Computed values

PBE+D3(BJ) run on WS₂ in #194, freestanding sheet, 1-layer slab finished: valence band maximum below the vacuum level = 5.69 eV; vs lab value: WS2 (R3m): ionisation energy 5.74 eV (film, 1 layer)
r²SCAN run on Li₂PNO₆ in #155, Pt-for-Li substitution (Pt_Li), dopant: Pt, 12.5% finished: net magnetic moment of the simulation cell (spin only) = 1 Bohr magnetons, maximum atom-resolved spin moment = 0.817 Bohr magnetons